vacancy-ordered double perovskite Rb2SeBr6 (Fm-3m) | HSE06 | density: 3.904 g/cm³ | mean distance to the nearest neighbour: 2.839 Å | lattice constant a: 10.74 Å | mean distance from the Br site to its first shell of neighbours: 2.565 Å
trigonal CaH2S2 (P-3m1) | MS1 | theoretical band gap: 4.1 eV
hexagonal close-packed Zr | EAM (force field) | volume: 23 Å³/atom; vs observed: volume = 23.28 Å³/atom (diffraction)
monoclinic Fe2Cu4SeS3 (Cm), on the lattice of Fe2Pd4SeS3 | HSE06 (remark: doubtful: the run may have ended in a false, metastable or unconverged electronic or spin state) | theoretical band gap: 0.0 eV